Computed values

Zr2AlGe in #38 by DFT (r2SCAN) → volume 19.2 Å³/atom
barite-type barium selenate by r²SCAN+rVV10 → volume 15.5 Å³/atom; vs measured: volume = 15.65 Å³/atom (diffraction)
HfMoZn4 in F-43m by DFT (r2SCAN) → volume 14.7 Å³/atom
CuTaO3 in C2/m by r²SCAN+U → volume 13.8 Å³/atom